DFT results

## La₂HfN₂O₂ [#187]
DFT (r2SCAN) results
average volume per atom: 16.1 Å³ per atom

## Ga₂AlInSb₄ [#25], +1.5% uniaxial strain along [010]
PET-OMat-S (machine-learned potential) results
E_strained − E_unstrained: 1.369 meV/atom
uniaxial stress σ (positive in tension): 0.933 GPa

## Pb₂TiZrO₆ [#123]
MACE-MPA-0 (machine-learned potential) results
lowest ω_opt(Γ) (< 0 if imaginary): -214.5 cm⁻¹

## CrScF₅ [#71]
DFT (PBEsol) results
average volume per atom: 14.2 Å³ per atom

## YLuAl₂O₆ [#146]
MACE-MPA-0 (machine-learned potential) results
formation energy from the elements: -3.45 eV/atom

## Ga₃AlN₄ [#6], -1.2% uniaxial strain along [010]
GFN1-xTB (tight binding) results
E_strained − E_unstrained: 0.834 meV/atom
uniaxial stress σ (positive in tension): -1.737 GPa

## AlInGa6P2As6 [Cm], +2.25% shear strain between [100] and [010]
GFN1-xTB (tight binding) results
E_strained − E_unstrained: 1.078 meV/atom
shear stress: 0.686 GPa

## MgHgBi [#216]
PBEsol+SOC results
remark: doubtful
Fermi-surface average of v_F: 5.972 10⁵ m/s

## BaFe₂P₄ [#70]
DFT (PBE) results
highest spin magnetic moment among all atomic sites: 0.000 μB

## Mg₂Zn₃Se₅ [#160]
DFT (PBEsol) results
m_e*: 0.12 m0

## t-ZrO₂
GW (G0W0 from PBE) results
calculated direct gap E_g,dir: 5.646 eV
lab value: ZrO2 (tetragonal, P42/nmc): smallest direct gap 5.87 eV (film, nanostructure, 5 nm layers in Al2O3 nanolaminate, Al2O3 absorption subtracted, optical transmission and reflection)

## SnS₂, ultrathin sheet, +3% biaxial strain in its plane
HSE06@PBE results
electron affinity (EA): 5.08 eV

## zinc-blende InP [F-43m]
AM05 results
ν_VRH: 0.283
Vickers hardness (empirical model): 4.967 GPa
polycrystalline longitudinal sound velocity: 4.817 km/s
polycrystalline transverse sound velocity: 2.651 km/s
Debye temperature derived from elastic moduli: 297.5 K
lab value: Poisson's ratio 0.292 (isotropic average of measured elastic constants), nanoindentation hardness 5.1 GPa, longitudinal speed of sound 5.16 km/s, transverse speed of sound 3.103 km/s (zincblende, 300 K, one of two shear modes), Debye temperature 321 K

## CdSnPSb [#160]
RPBE results
formation energy from the elements: 0.09 eV/atom

## NiPt [#166]
DFT (r2SCAN) results
magnetization M: 0.56 μB/atom
lab value: NiPt (disordered, Fm-3m): saturation moment per atom 0.25 μB (disordered, vibrating sample magnetometer)

## TaSe₂, ultrathin sheet, +3% uniaxial strain along a shortest lattice vector
DFT (r2SCAN) results
density of states within about 0.2 eV of the Fermi energy: 0.753 states/eV per atom

## MgSn₅O₆ [#6]
DFT (LDA) results
directional harmonic mean hole mass ⟨1/m_h*⟩⁻¹: 0.855 m0

## Ca₇Fe₄Ge₁₃ [#83]
DFT (PBE) results
magnetization M: 0.21 μB/atom

## mullite-type Bi₂Al₄O₉, +2% biaxial strain in the (001) plane
PBE+D3(BJ) results
calculated band gap E_g: 2.82 eV

## Cd₂Mn₂O₇ [#227]
MACE-MPA-0 (machine-learned potential) results
Hill shear modulus: 55.18 GPa
VRH Young's modulus: 144.8 GPa
c11: 200.2 GPa
c12: 92.79 GPa
c44: 56.20 GPa
ν_VRH: 0.312

## AuAg₉InBi [#6]
MACE-MPA-0 (machine-learned potential) results
formation energy from the elements: -0.01 eV/atom

## B2NAs [C2/m], on the lattice of B2NP
rVV10 results
avg. NN distance r_NN: 1.620 angstrom
mean distance between the arsenic site and the 3 closest atoms: 2.112 angstrom

## Hf3TiN4 [R-3m], +3% biaxial strain in the (0001) plane
DFT (PBEsol) results
strain perpendicular to the (0001) plane: -2.402 %

## cubic GeTiO₃
DFT (PBE) results
average volume per atom: 11.7 Å³ per atom

## PbSiO₃ [#63]
PBE+D3 results
remark: doubtful: it includes the strain energy of another functional's geometry
formation energy from the elements: -1.91 eV/atom
lab value: PbSiO3 (alamosite, P2/c): formation enthalpy -2.372 eV/atom

## LuNi₂B₂C [#139], +1.5% uniaxial strain along [110]
rev-vdW-DF2 results
density of states within about 0.2 eV of the Fermi energy: 0.488 states/eV per atom

## BeZnO₂ [#156], -0.75% biaxial strain in the (0001) plane
DFT (PBE) results
lowest ω_opt(Γ) (< 0 if imaginary): 176.7 cm⁻¹
one-third of the trace of the high-frequency dielectric tensor: 3.865
isotropically averaged refractive index n(λ → ∞): 1.966
birefringence Δn (n_e − n_o): 0.063

## Cd₂WC₂ [#44]
DFT (PBEsol) results
remark: doubtful
density of states within about 0.2 eV of the Fermi energy: 0.192 states/eV per atom

## CrNbSe4, sheet
DFT (r2SCAN) results
vacuum work function: 5.28 eV

## WPF [P-6m2]
PBE+D3(BJ) results
average volume per atom: 14.7 Å³ per atom

## BaMg2Sb2 [Cmc21]
PET-OMat-S (machine-learned potential) results
formation energy from the elements: -0.68 eV/atom

## CdCrSe₂ [#160], +1% uniaxial strain along [11-20]
DFT (PBEsol) results
average volume per atom: 25.6 Å³ per atom